Relaxed structures from a DFT study of Ta on Si's site in HfSiO4 (I41/amd)

They can include metastable forms and reference structures, such as a clean host or a free molecule. Learned potentials proposed many of the starting structures, and made any amorphous part.

A periodic cell (Hf16O64Si15Ta, net moment 1 μB), relaxed in HSE06 with forces of up to 0.27 eV/Å left:
96
Lattice="6.5812 -6.5812 5.9708 6.5812 6.5812 5.9708 -6.5812 -6.5812 5.9708" pbc="T T T"
O -1.195 -1.606 2.626
O 1.221 -1.624 2.667
Si -0.003 -1.638 3.727
Hf 3.329 1.631 3.792
O 3.33 -0.444 4.145
O 3.304 -2.87 4.161
O -0.006 -2.863 4.793
O -0.066 -0.445 4.829
Hf -0.001 -4.941 5.222
Si 3.292 -1.649 5.223
O 4.496 -5.006 5.617
O -4.496 -4.876 5.618
O -2.077 -4.934 5.654
O 2.078 -4.947 5.653
O 4.523 1.639 5.66
O 2.096 1.66 5.742
O 2.071 -1.636 6.285
O 4.496 -1.611 6.301
Si -3.302 -4.937 6.719
Si 3.303 -4.944 6.719
Hf -0.011 -1.665 6.699
Hf 6.572 -1.611 6.654
Hf 6.593 4.892 6.653
Si 3.326 1.648 6.763
O 6.779 -6.234 6.889
O 6.382 -3.647 6.889
O 0.002 -6.147 7.117
O -0.002 -3.734 7.117
O 6.576 0.435 7.139
O 6.587 2.847 7.139
O -3.316 -6.161 7.779
O 3.336 -6.135 7.82
O -3.335 -3.745 7.82
O 3.316 -3.721 7.779
O 3.331 0.432 7.828
O 3.349 2.867 7.823
Hf -3.29 -8.232 8.208
Hf 3.306 -8.216 8.21
Si 0 -4.94 8.197
Ta 6.582 -4.939 8.209
Hf 3.291 -1.649 8.21
Si 6.582 1.641 8.22
O -1.209 -8.191 8.588
O 1.227 -8.172 8.593
O -1.226 -1.708 8.594
O 1.21 -1.691 8.587
O 5.361 -1.675 8.637
O 7.777 -1.694 8.597
O -1.206 -4.945 9.278
O 1.206 -4.935 9.277
O 5.374 1.643 9.299
O 7.788 1.639 9.3
O 7.875 -5.142 9.527
O 5.288 -4.74 9.528
Si 0.007 -8.196 9.653
Si -0.006 -1.685 9.653
Si 6.585 -1.661 9.698
Hf 9.857 1.63 9.715
Hf 3.307 1.652 9.718
Hf 3.253 -4.93 9.765
O 3.306 -9.425 10.106
O 3.294 -7.005 10.131
O 3.252 -2.855 10.116
O 9.87 -2.875 10.131
O 9.858 -0.456 10.106
O 3.277 -0.429 10.132
O 0.019 -9.426 10.674
O -0.018 -0.454 10.674
O -0.002 -6.999 10.756
O 0.001 -2.882 10.756
O 6.648 -2.855 10.8
O 6.588 -0.437 10.764
Hf 0.001 -11.521 11.084
Si 3.287 -8.227 11.194
Hf 0.001 -4.941 11.194
Si 3.29 -1.651 11.193
Si 9.876 -1.653 11.194
Hf 6.581 -4.94 11.301
O 2.059 -4.939 11.631
O 4.487 -4.96 11.714
O 2.065 -8.233 12.255
O 4.485 -8.245 12.281
O 2.086 -1.687 12.272
O 4.511 -1.663 12.255
O 8.679 -1.635 12.282
O 11.098 -1.647 12.256
Si 3.256 -4.948 12.734
Hf 6.592 -1.634 12.67
O 6.581 -6.166 13.128
O 6.584 -3.714 13.127
O 3.232 -6.167 13.794
O 3.25 -3.731 13.799
Hf 3.275 -8.246 14.177
Si 6.582 -4.94 14.18
O 5.355 -4.943 15.231
O 7.809 -4.938 15.231

A periodic cell (Hf16O64Si15Ta, charge -2, net moment 1 μB), relaxed in HSE06 with forces of up to 0.16 eV/Å left:
96
Lattice="6.5812 -6.5812 5.9708 6.5812 6.5812 5.9708 -6.5812 -6.5812 5.9708" pbc="T T T"
O 1.202 -1.623 2.641
O -1.214 -1.539 2.646
Si 0 -1.623 3.726
Hf 3.157 1.646 3.729
O 3.298 -2.832 4.147
O 3.303 -0.424 4.131
O -0.003 -2.864 4.777
O 0.014 -0.458 4.849
Hf 0.101 -4.937 5.243
Si 3.287 -1.623 5.215
O -4.46 -4.935 5.585
O -2.048 -4.936 5.65
O 2.184 -4.937 5.629
O 4.555 -4.933 5.553
O 2.148 1.644 5.7
O 4.564 1.646 5.663
O 2.069 -1.569 6.271
O 4.497 -1.646 6.295
Si -3.288 -4.936 6.703
Hf 0.005 -1.649 6.696
Hf 6.588 -1.628 6.651
Si 3.367 1.645 6.744
Hf 6.587 4.921 6.651
Si 3.491 -4.935 6.83
O 6.652 -6.233 6.911
O 6.654 -3.636 6.914
O -0.015 -6.146 7.114
O -0.015 -3.727 7.112
O 6.607 0.435 7.144
O 6.606 2.858 7.146
O 2.914 -6.236 7.709
O 2.911 -3.634 7.706
O -3.348 -6.157 7.763
O -3.346 -3.714 7.763
O 3.353 0.431 7.817
O 3.352 2.86 7.817
Hf -3.312 -8.234 8.2
Hf 3.261 -8.21 8.196
Si -0.071 -4.936 8.199
Ta 6.081 -4.935 8.164
Hf 3.262 -1.661 8.195
Si 6.602 1.646 8.22
O -1.231 -8.192 8.584
O 1.199 -8.198 8.602
O -1.231 -1.684 8.583
O 1.2 -1.673 8.603
O 5.368 -1.749 8.614
O 7.784 -1.666 8.613
O -1.294 -4.936 9.247
O 1.104 -4.935 9.315
O 5.389 1.645 9.29
O 7.791 1.643 9.318
O 7.732 -4.936 9.441
Hf 3.22 -4.936 9.481
Si -0.02 -8.196 9.654
Si -0.021 -1.676 9.653
Si 6.581 -1.667 9.696
Hf 3.338 1.645 9.716
Hf 9.866 1.646 9.748
O 5.201 -4.954 9.848
O 3.305 -9.42 10.115
O 3.276 -6.993 10.079
O 3.283 -2.88 10.078
O 9.883 -2.867 10.102
O 3.305 -0.453 10.115
O 9.882 -0.457 10.117
O -0.008 -9.421 10.68
O -0.012 -0.45 10.678
O 6.577 -0.429 10.749
O -0.025 -7.001 10.756
O -0.025 -2.869 10.757
O 6.588 -2.836 10.815
Hf 0.052 -11.517 11.098
Si 3.294 -8.187 11.169
Hf 0.024 -4.935 11.188
Si 3.295 -1.685 11.169
Si 9.868 -1.666 11.186
Hf 6.622 -4.937 11.314
O 2.153 -4.935 11.595
O 4.719 -4.922 12.128
O 2.075 -8.186 12.235
O 2.074 -1.686 12.232
O 8.648 -1.719 12.24
O 4.496 -8.188 12.255
O 4.495 -1.682 12.258
O 11.077 -1.643 12.267
Hf 6.585 -1.644 12.666
Si 3.29 -4.933 12.758
O 6.731 -6.188 13.162
O 6.739 -3.684 13.162
O 3.164 -6.16 13.828
O 3.155 -3.71 13.832
Hf 3.271 -8.218 14.171
Si 6.622 -4.935 14.171
O 5.384 -4.932 15.202
O 7.835 -4.938 15.253

A periodic cell (Hf16O64Si15Ta, charge -3), relaxed in HSE06 with forces of up to 0.23 eV/Å left:
96
Lattice="6.5812 -6.5812 5.9708 6.5812 6.5812 5.9708 -6.5812 -6.5812 5.9708" pbc="T T T"
O -1.223 -1.676 2.65
O 1.196 -1.641 2.619
Si -0.001 -1.656 3.708
Hf 3.279 1.652 3.797
O 3.298 -2.84 4.136
O 3.294 -0.428 4.149
O 0.027 -2.871 4.775
O 0.044 -0.476 4.817
Hf -0.1 -4.957 5.183
Si 3.295 -1.638 5.22
O -4.458 -5.027 5.456
O -1.996 -5.007 5.454
O 2.095 -4.939 5.616
O 4.521 -4.877 5.657
O 2.093 1.648 5.719
O 4.521 1.624 5.658
O 2.09 -1.665 6.283
O 4.508 -1.579 6.28
Hf 6.567 4.865 6.636
Si 3.281 -4.942 6.709
Hf 0.026 -1.68 6.681
Hf 6.587 -1.745 6.681
Si 3.315 1.633 6.759
O 6.394 -6.299 6.925
O 6.677 0.396 7.038
Si -4.243 -4.831 7.059
O -0.016 -3.748 7.109
O 6.635 2.816 7.074
O -0.01 -6.184 7.15
O 3.294 -6.183 7.76
O -3.476 -6.114 7.84
O 3.21 -3.759 7.814
O -3.31 -3.687 7.811
O 3.29 0.408 7.797
O 3.358 2.87 7.79
O 5.767 -3.089 7.892
Ta 6.598 -4.749 7.96
Si 6.647 1.59 8.136
Hf 3.288 -8.257 8.209
Hf -3.312 -8.162 8.192
Si -0.033 -4.955 8.187
Hf 3.394 -1.659 8.22
O 1.2 -8.275 8.594
O -1.238 -8.246 8.596
O -1.208 -1.7 8.577
O 1.238 -1.735 8.564
O 7.782 -1.637 8.628
O 5.283 -1.048 8.825
O 7.835 1.609 9.231
O 5.427 1.677 9.161
O 1.186 -4.964 9.264
O -1.238 -4.949 9.27
O 5.289 -5.177 9.47
O 7.815 -4.858 9.518
Si 0.025 -1.725 9.623
Si -0.018 -8.257 9.66
Hf 3.312 -4.959 9.723
Si 6.53 -1.58 9.678
Hf 9.859 1.663 9.718
Hf 3.406 1.6 9.766
O 3.29 -9.442 10.1
O 3.232 -7.037 10.118
O 3.372 -2.871 10.123
O 9.886 -2.848 10.123
O 3.126 -0.476 10.091
O 9.905 -0.427 10.128
O -0.012 -7.026 10.696
O -0.003 -2.922 10.72
O 6.455 -2.821 10.741
O 0.022 -0.518 10.669
O -0.026 -9.45 10.757
O 6.746 -0.443 10.834
Hf 0.034 -11.598 11.054
Hf 0.008 -4.995 11.148
Si 3.296 -8.253 11.187
Hf 6.552 -4.953 11.181
Si 3.276 -1.64 11.18
Si 9.872 -1.644 11.194
O 2.076 -4.929 11.59
O 4.483 -4.926 11.69
O 4.515 -8.209 12.245
O 2.062 -1.694 12.249
O 2.092 -8.266 12.267
O 8.667 -1.684 12.27
O 11.087 -1.692 12.251
O 4.477 -1.573 12.265
Hf 6.576 -1.643 12.643
Si 3.254 -4.923 12.713
O 6.573 -6.179 13.09
O 6.554 -3.72 13.058
O 3.251 -6.15 13.767
O 3.235 -3.699 13.769
Si 6.583 -4.937 14.128
Hf 3.284 -8.242 14.18
O 5.338 -4.926 15.177
O 7.809 -4.897 15.161

A periodic cell (Hf16O64Si15Ta, charge -4, net moment 1 μB), relaxed in HSE06 with forces of up to 0.20 eV/Å left:
96
Lattice="6.5812 -6.5812 5.9708 6.5812 6.5812 5.9708 -6.5812 -6.5812 5.9708" pbc="T T T"
O 1.247 -1.668 2.632
O -1.158 -1.419 2.603
Si 0.158 -0.646 3.371
Hf 3.06 1.583 3.815
O 3.302 -2.912 4.17
O 3.25 -0.5 4.151
O -0.17 -2.972 5.008
O -0.03 -0.502 4.983
Si 3.247 -1.699 5.233
Hf -0.027 -4.864 5.274
O -2.09 -5.214 5.559
O 4.475 -4.999 5.632
O 2.074 -4.987 5.661
O -4.453 -4.83 5.661
O 2.041 1.639 5.72
O 4.478 1.609 5.718
O 2.054 -1.69 6.317
O 4.463 -1.623 6.303
Hf -0.095 -1.789 6.647
Si 3.288 -4.955 6.73
Si -3.205 -4.876 6.734
Hf 6.544 -1.683 6.685
Hf 6.587 4.938 6.668
Si 3.27 1.635 6.773
O 6.706 -6.174 6.927
O 6.383 -3.65 6.947
O 6.549 0.446 7.143
O 6.555 2.869 7.145
O -0.026 -6.211 7.194
O 0.123 -3.809 7.253
O -2.535 -3.549 7.327
O 3.301 -6.154 7.814
O -3.249 -6.126 7.791
O 3.267 -3.736 7.793
O 3.242 0.418 7.834
O 3.291 2.861 7.83
Hf -3.311 -8.229 8.205
Hf 3.376 -8.219 8.238
Hf 3.236 -1.67 8.207
Si 6.56 1.66 8.224
Si -0.031 -5.016 8.29
O 8.626 -3.943 8.365
Ta 6.95 -4.931 8.464
O -1.216 -8.212 8.609
O 1.24 -8.205 8.619
O -1.263 -1.686 8.625
O 1.201 -1.715 8.633
O 7.728 -1.546 8.598
O 5.31 -1.66 8.665
O 5.327 1.623 9.255
O 7.759 1.657 9.313
O -1.245 -5.006 9.36
O 1.193 -5.018 9.354
O 5.275 -4.754 9.472
Si 0.008 -8.21 9.666
Si -0.038 -1.683 9.662
Si 6.555 -1.64 9.705
Hf 9.834 1.578 9.722
Hf 3.29 -4.94 9.763
Hf 3.3 1.625 9.755
O 3.394 -9.428 10.136
O 3.23 -7.018 10.11
O 3.234 -2.88 10.134
O 3.223 -0.471 10.106
O 9.927 -2.904 10.159
O 9.846 -0.469 10.152
O -0.009 -9.438 10.687
O -0.02 -0.459 10.707
O -0.012 -7.033 10.786
O -0.021 -2.883 10.769
O 6.651 -2.88 10.758
O 6.574 -0.466 10.808
Hf -0.008 -11.498 11.22
Si 3.306 -8.21 11.206
Hf -0.061 -4.958 11.217
Si 3.287 -1.664 11.19
Si 9.879 -1.677 11.202
Hf 6.499 -4.994 11.304
O 2.012 -4.955 11.667
O 4.415 -4.975 11.712
O 2.053 -8.325 12.239
O 4.509 -1.699 12.249
O 4.453 -7.931 12.281
O 2.089 -1.669 12.266
O 8.681 -1.683 12.292
O 11.09 -1.672 12.275
Hf 6.601 -1.65 12.674
Si 3.203 -4.995 12.764
O 6.6 -6.186 13.195
O 6.573 -3.716 13.168
O 3.176 -6.197 13.838
O 3.244 -3.747 13.8
Hf 3.227 -8.458 14.139
Si 6.573 -4.959 14.223
O 5.338 -4.947 15.269
O 7.794 -4.923 15.293

A periodic cell (Hf16O64Si15Ta, charge -1, net moment 2 μB), relaxed in HSE06 with forces of up to 0.15 eV/Å left:
96
Lattice="6.5812 -6.5812 5.9708 6.5812 6.5812 5.9708 -6.5812 -6.5812 5.9708" pbc="T T T"
O -1.191 -1.594 2.618
O 1.227 -1.616 2.672
Si -0.004 -1.616 3.725
Hf 3.286 1.632 3.801
O 3.338 -0.443 4.149
O 3.305 -2.866 4.165
O -0.006 -2.862 4.779
O -0.09 -0.466 4.867
Hf -0.001 -4.936 5.223
Si 3.292 -1.645 5.225
O 4.47 -5.027 5.581
O -4.471 -4.848 5.583
O -2.074 -4.93 5.672
O 2.075 -4.944 5.67
O 4.527 1.642 5.662
O 2.107 1.699 5.779
O 2.071 -1.631 6.286
O 4.494 -1.6 6.302
Hf 6.571 -1.65 6.648
Hf 6.596 4.939 6.649
Si -3.321 -4.933 6.725
Si 3.321 -4.94 6.724
Hf -0.016 -1.664 6.694
O 6.842 -6.208 6.797
O 6.319 -3.666 6.798
Si 3.344 1.659 6.777
O 0.001 -6.141 7.117
O 0.001 -3.732 7.117
O 6.573 0.432 7.143
O 6.589 2.857 7.142
O -3.32 -6.164 7.778
O 3.343 -6.127 7.831
O -3.344 -3.746 7.832
O 3.32 -3.711 7.779
O 3.342 0.437 7.835
O 3.375 2.878 7.837
Hf -3.293 -8.227 8.209
Hf 3.315 -8.203 8.213
Si 0 -4.937 8.204
Ta 6.581 -4.937 8.211
Hf 3.292 -1.648 8.211
Si 6.582 1.645 8.216
O -1.209 -8.177 8.585
O 1.234 -8.142 8.583
O -1.234 -1.732 8.584
O 1.208 -1.697 8.585
O 5.355 -1.677 8.642
O 7.773 -1.699 8.59
O -1.212 -4.944 9.279
O 1.213 -4.929 9.278
O 5.376 1.645 9.302
O 7.786 1.644 9.303
Si 0.015 -8.175 9.642
O 7.852 -5.2 9.623
O 5.311 -4.671 9.623
Si -0.015 -1.699 9.643
Si 6.585 -1.677 9.696
Hf 9.854 1.63 9.722
Hf 3.309 1.661 9.727
Hf 3.296 -4.925 9.776
O 3.314 -9.413 10.102
O 3.296 -7 10.138
O 9.867 -2.873 10.137
O 3.244 -2.85 10.119
O 9.849 -0.462 10.102
O 3.277 -0.426 10.135
O 0.054 -9.411 10.641
O -0.055 -0.463 10.641
O -0.004 -6.992 10.757
O 0.003 -2.882 10.758
O 6.673 -2.826 10.839
O 6.588 -0.431 10.75
Hf 0.001 -11.518 11.096
Si 3.287 -8.223 11.196
Hf 0.002 -4.938 11.197
Si 9.876 -1.65 11.196
Si 3.29 -1.647 11.195
Hf 6.58 -4.938 11.296
O 2.055 -4.934 11.634
O 4.475 -4.992 11.751
O 4.477 -8.252 12.289
O 2.063 -8.232 12.253
O 2.088 -1.691 12.271
O 4.511 -1.661 12.255
O 8.688 -1.621 12.29
O 11.099 -1.642 12.254
Si 3.238 -4.952 12.749
Hf 6.596 -1.628 12.667
O 6.584 -6.171 13.141
O 6.581 -3.703 13.141
O 3.206 -6.172 13.808
O 3.24 -3.728 13.805
Hf 3.266 -8.251 14.177
Si 6.581 -4.937 14.181
O 5.348 -4.935 15.222
O 7.816 -4.939 15.222

A periodic cell (Hf16O64Si15Ta, charge -3, net moment 2 μB), relaxed in HSE06 with forces of up to 0.20 eV/Å left:
96
Lattice="6.5812 -6.5812 5.9708 6.5812 6.5812 5.9708 -6.5812 -6.5812 5.9708" pbc="T T T"
O 1.191 -1.622 2.615
O -1.226 -1.664 2.651
Si -0.004 -1.64 3.705
Hf 3.301 1.656 3.795
O 3.298 -2.83 4.15
O 3.26 -0.42 4.129
O 0.018 -2.854 4.774
O 0.032 -0.458 4.807
Hf -0.107 -4.934 5.2
Si 3.283 -1.613 5.215
O -4.463 -5.042 5.439
O -2.016 -4.959 5.473
O 2.077 -4.948 5.626
O 4.478 -4.931 5.596
O 2.097 1.641 5.741
O 4.526 1.625 5.665
O 2.073 -1.656 6.277
O 4.475 -1.459 6.273
Hf 6.564 4.895 6.639
Si 3.278 -4.94 6.703
Hf 0.013 -1.678 6.678
Hf 6.579 -1.688 6.717
Si 3.325 1.636 6.768
O 6.381 -6.289 6.896
Si -4.213 -4.828 7.042
O -0.013 -3.744 7.123
O 6.667 0.423 7.074
O 6.624 2.836 7.089
O -0.014 -6.183 7.16
O 5.623 -3.275 7.414
O 3.318 -6.17 7.769
O -3.436 -6.112 7.822
O 3.159 -3.753 7.803
O -3.257 -3.697 7.81
O 3.301 0.421 7.82
O 3.36 2.874 7.8
Ta 6.662 -4.711 7.972
Hf -3.31 -8.157 8.196
Hf 3.29 -8.244 8.214
Si -0.02 -4.956 8.198
Hf 3.355 -1.654 8.194
Si 6.643 1.623 8.155
O -1.226 -8.256 8.63
O 1.198 -8.284 8.617
O -1.209 -1.712 8.572
O 1.234 -1.728 8.566
O 7.779 -1.673 8.651
O 5.338 -1.284 8.737
O 5.419 1.637 9.179
O 7.826 1.64 9.249
O -1.217 -4.964 9.288
O 1.192 -4.976 9.276
O 5.31 -5.067 9.481
O 7.844 -4.823 9.538
Si 0.018 -1.753 9.617
Si -0.007 -8.289 9.703
Hf 3.323 -4.949 9.724
Si 6.564 -1.574 9.721
Hf 9.85 1.661 9.722
Hf 3.397 1.616 9.766
O 3.279 -9.428 10.106
O 3.251 -7.027 10.117
O 3.349 -2.872 10.125
O 9.89 -2.851 10.135
O 3.218 -0.478 10.082
O 9.878 -0.44 10.117
O 0.007 -0.536 10.647
O 0.015 -7.052 10.736
O -0.002 -2.932 10.721
O -0.008 -9.488 10.795
O 6.488 -2.814 10.767
O 6.692 -0.419 10.836
Hf 0.019 -11.658 11.043
Si 3.293 -8.237 11.192
Hf 0.018 -4.998 11.166
Hf 6.562 -4.942 11.189
Si 3.291 -1.643 11.182
Si 9.863 -1.643 11.197
O 2.081 -4.93 11.603
O 4.489 -4.931 11.705
O 4.518 -8.204 12.242
O 2.069 -1.666 12.24
O 2.103 -8.239 12.284
O 8.657 -1.665 12.275
O 11.075 -1.689 12.254
O 4.487 -1.595 12.276
Si 3.258 -4.923 12.723
Hf 6.572 -1.641 12.681
O 6.57 -6.183 13.087
O 6.561 -3.724 13.075
O 3.248 -6.148 13.778
O 3.239 -3.695 13.775
Si 6.579 -4.95 14.13
Hf 3.29 -8.251 14.178
O 5.342 -4.946 15.181
O 7.8 -4.936 15.17

A periodic cell (Hf16O64Si15Ta, charge -5, net moment 2 μB), relaxed in HSE06 with forces of up to 0.10 eV/Å left:
96
Lattice="6.5812 -6.5812 5.9708 6.5812 6.5812 5.9708 -6.5812 -6.5812 5.9708" pbc="T T T"
O -1.246 -1.659 2.647
O 1.173 -1.701 2.66
Si -0.045 -1.68 3.724
Hf 3.203 1.577 3.753
O 3.216 -2.921 4.123
O 3.288 -0.509 4.139
O -0.082 -2.893 4.792
O -0.097 -0.488 4.814
Hf 0.032 -5.029 5.16
Si 3.207 -1.728 5.205
O 1.934 -5.164 5.445
O 4.392 -4.994 5.467
O -4.501 -4.973 5.556
O -2.123 -4.952 5.639
O 4.461 1.596 5.628
O 2.058 1.62 5.725
O 1.997 -1.664 6.264
O 4.409 -1.723 6.28
Hf 6.472 -2.009 6.639
Si -3.343 -4.987 6.702
Hf -0.086 -1.712 6.69
Si 3.284 1.628 6.745
Hf 6.56 4.912 6.654
O 6.786 -6.279 6.944
Si 4.271 -4.811 7.079
O -0.003 -3.785 7.105
O 6.529 0.386 7.061
O 6.463 2.818 7.062
O -0.048 -6.214 7.152
O -3.332 -6.227 7.751
O -3.313 -3.8 7.808
O 3.246 -3.723 7.816
O 3.276 0.402 7.796
O 3.293 2.857 7.794
O 3.503 -6.125 7.868
Ta 6.553 -4.6 7.928
Si 6.486 1.594 8.127
Hf -3.339 -8.309 8.206
Hf 3.27 -8.174 8.196
Si -0.011 -4.985 8.189
Hf 3.3 -1.692 8.216
O 7.387 -2.77 8.367
O -1.27 -1.799 8.548
O -1.261 -8.284 8.573
O 1.19 -8.252 8.582
O 1.174 -1.715 8.585
O 5.342 -1.564 8.641
O 8.063 -0.808 9.216
O 5.289 1.585 9.225
O 7.682 1.795 9.167
O -1.235 -4.988 9.258
O 1.194 -4.995 9.273
O 7.833 -5.193 9.469
O 5.309 -4.732 9.539
Si -0.044 -8.266 9.629
Si -0.066 -1.757 9.625
Si 6.716 -1.661 9.603
Hf 3.262 1.624 9.707
Hf 3.281 -4.958 9.763
Hf 9.686 1.488 9.783
O 3.224 -9.45 10.104
O 3.204 -7.045 10.149
O 3.225 -2.878 10.126
O 3.224 -0.465 10.128
O 10.26 -0.517 10.131
O 9.772 -2.905 10.16
O -0.056 -9.512 10.657
O -0.061 -7.068 10.692
O -0.039 -2.95 10.719
O -0.047 -0.545 10.677
O 6.689 -2.829 10.809
O 6.304 -0.504 10.824
Hf -0.072 -11.602 11.099
Si 3.213 -8.267 11.213
Hf -0.045 -5.035 11.175
Hf 6.567 -4.95 11.165
Si 3.252 -1.677 11.193
Si 9.89 -1.651 11.192
O 2.029 -4.975 11.624
O 4.447 -5.01 11.698
O 4.435 -8.276 12.246
O 1.998 -8.278 12.284
O 2.04 -1.73 12.253
O 4.439 -1.738 12.278
O 11.067 -1.741 12.301
O 8.672 -1.553 12.259
Hf 6.541 -1.66 12.597
Si 3.224 -4.998 12.732
O 6.542 -6.209 13.09
O 6.556 -3.752 13.074
O 3.233 -6.223 13.766
O 3.198 -3.759 13.751
Si 6.525 -4.975 14.137
Hf 3.066 -8.288 14.253
O 5.303 -4.954 15.169
O 7.779 -4.971 15.17

A periodic cell (Hf16O64Si15Ta, charge -5), relaxed in HSE06 with forces of up to 0.18 eV/Å left:
96
Lattice="6.5812 -6.5812 5.9708 6.5812 6.5812 5.9708 -6.5812 -6.5812 5.9708" pbc="T T T"
O -1.246 -1.656 2.648
O 1.178 -1.703 2.663
Si -0.044 -1.682 3.722
Hf 3.217 1.583 3.77
O 3.212 -2.914 4.126
O 3.276 -0.503 4.139
O -0.085 -2.894 4.791
O -0.086 -0.49 4.813
Hf 0.042 -5.031 5.156
Si 3.19 -1.719 5.206
O 1.941 -5.163 5.439
O 4.406 -4.949 5.47
O -2.122 -4.966 5.626
O -4.522 -4.929 5.625
O 4.455 1.598 5.635
O 2.054 1.608 5.74
O 1.981 -1.663 6.263
O 4.385 -1.699 6.292
Si -3.311 -5.001 6.709
Hf 6.421 -2.026 6.661
Hf -0.094 -1.717 6.692
Hf 6.564 4.928 6.661
Si 3.283 1.628 6.758
O 6.783 -6.275 6.954
Si 4.308 -4.739 7.086
O -0.01 -3.793 7.097
O 6.517 0.389 7.063
O 6.463 2.826 7.067
O -0.055 -6.221 7.155
O -3.325 -6.241 7.751
O -3.316 -3.819 7.814
O 3.203 -3.723 7.824
O 3.275 0.404 7.812
O 3.293 2.861 7.801
O 3.526 -6.103 7.853
Ta 6.557 -4.554 7.964
Si 6.482 1.6 8.127
Hf -3.333 -8.317 8.207
Hf 3.273 -8.152 8.188
Si -0.021 -4.989 8.187
Hf 3.299 -1.694 8.229
O 7.473 -2.772 8.297
O -1.274 -1.81 8.546
O -1.257 -8.306 8.573
O 1.191 -8.259 8.58
O 1.175 -1.725 8.584
O 5.36 -1.53 8.659
O 8.065 -0.811 9.22
O 5.285 1.588 9.228
O 7.684 1.788 9.165
O -1.246 -4.975 9.252
O 1.185 -5 9.267
O 7.844 -5.133 9.486
O 5.3 -4.845 9.475
Si -0.041 -8.275 9.637
Si -0.068 -1.781 9.622
Si 6.723 -1.651 9.605
Hf 3.251 -4.966 9.742
Hf 3.257 1.636 9.712
Hf 9.697 1.495 9.78
O 3.225 -9.451 10.103
O 3.193 -7.044 10.141
O 3.254 -2.879 10.123
O 3.209 -0.456 10.146
O 10.262 -0.506 10.131
O 9.78 -2.898 10.161
O -0.05 -9.515 10.673
O -0.085 -7.044 10.654
O -0.036 -2.971 10.714
O -0.042 -0.571 10.676
O 6.676 -2.848 10.775
O 6.319 -0.51 10.838
Hf -0.071 -11.649 11.108
Si 3.197 -8.267 11.21
Hf -0.047 -5.043 11.18
Hf 6.572 -4.967 11.168
Si 3.256 -1.681 11.197
Si 9.896 -1.643 11.19
O 2.03 -4.976 11.62
O 4.452 -4.987 11.672
O 4.426 -8.276 12.239
O 1.983 -8.286 12.274
O 2.044 -1.744 12.256
O 4.446 -1.74 12.278
O 11.07 -1.735 12.3
O 8.671 -1.553 12.253
Hf 6.545 -1.668 12.601
Si 3.233 -4.999 12.72
O 6.539 -6.212 13.091
O 6.562 -3.759 13.067
O 3.238 -6.228 13.75
O 3.207 -3.765 13.749
Si 6.528 -4.977 14.14
Hf 3.048 -8.296 14.238
O 5.301 -4.959 15.163
O 7.779 -4.977 15.181

A periodic cell (Hf16O64Si15Ta, charge +1), relaxed in DD-RSH-CAM:
96
Lattice="6.5812 -6.5812 5.9708 6.5812 6.5812 5.9708 -6.5812 -6.5812 5.9708" pbc="T T T"
O -1.202 -1.623 2.652
O 1.202 -1.622 2.652
Si 0 -1.642 3.729
Hf 3.377 1.645 3.786
O 3.297 -2.849 4.154
O 3.309 -0.435 4.155
O 0 -2.844 4.805
O 0 -0.417 4.792
Hf 0 -4.937 5.225
Si 3.294 -1.643 5.225
O -2.093 -4.937 5.644
O 2.093 -4.937 5.645
O -4.52 -4.937 5.659
O 4.52 -4.936 5.659
O 2.098 1.645 5.714
O 4.515 1.645 5.664
O 2.088 -1.64 6.296
O 4.502 -1.629 6.295
Si -3.295 -4.937 6.721
Si 3.295 -4.937 6.721
Hf 0 -1.665 6.705
Hf 6.581 -1.56 6.664
Hf 6.581 4.849 6.664
Si 3.313 1.645 6.755
O 6.58 -6.258 6.985
O 6.582 -3.615 6.987
O 0 -6.137 7.121
O 0 -3.737 7.12
O 6.582 0.454 7.141
O 6.582 2.836 7.141
O -3.313 -6.139 7.797
O 3.314 -6.139 7.798
O -3.314 -3.735 7.798
O 3.314 -3.735 7.798
O 3.324 0.438 7.821
O 3.324 2.851 7.821
Hf -3.293 -8.224 8.21
Hf 3.294 -8.224 8.21
Si 0 -4.937 8.193
Ta 6.581 -4.937 8.21
Hf 3.294 -1.649 8.21
Si 6.581 1.645 8.228
O -1.206 -8.194 8.599
O 1.207 -8.194 8.599
O -1.206 -1.68 8.599
O 1.207 -1.68 8.599
O 5.379 -1.669 8.623
O 7.784 -1.668 8.623
O -1.191 -4.936 9.28
O 1.191 -4.937 9.279
O 5.381 1.644 9.3
O 7.781 1.644 9.3
O 5.26 -4.937 9.435
O 7.903 -4.939 9.434
Si 0 -8.206 9.665
Si 0 -1.668 9.665
Si 6.581 -1.651 9.7
Hf 3.309 1.645 9.715
Hf 9.853 1.644 9.716
Hf 3.205 -4.937 9.756
O 3.285 -9.43 10.124
O 3.273 -7.016 10.126
O 3.273 -2.857 10.126
O 9.889 -2.857 10.125
O 3.285 -0.443 10.124
O 9.879 -0.443 10.125
O 0 -9.42 10.706
O 0 -0.454 10.706
O 0 -7.003 10.757
O 0 -2.871 10.757
O 6.582 -2.876 10.761
O 6.581 -0.449 10.776
Hf 0 -11.518 11.074
Si 3.288 -8.224 11.196
Hf 0 -4.937 11.195
Si 3.288 -1.649 11.196
Si 9.875 -1.649 11.196
Hf 6.581 -4.937 11.317
O 2.066 -4.937 11.635
O 4.483 -4.937 11.686
O 2.08 -8.21 12.266
O 4.494 -8.221 12.267
O 2.08 -1.663 12.266
O 4.494 -1.653 12.267
O 8.669 -1.652 12.267
O 11.083 -1.664 12.266
Si 3.269 -4.937 12.726
Hf 6.582 -1.628 12.676
O 6.582 -6.147 13.121
O 6.582 -3.727 13.121
O 3.257 -6.143 13.792
O 3.256 -3.73 13.792
Hf 3.288 -8.231 14.181
Si 6.581 -4.937 14.181
O 5.371 -4.937 15.241
O 7.791 -4.936 15.241
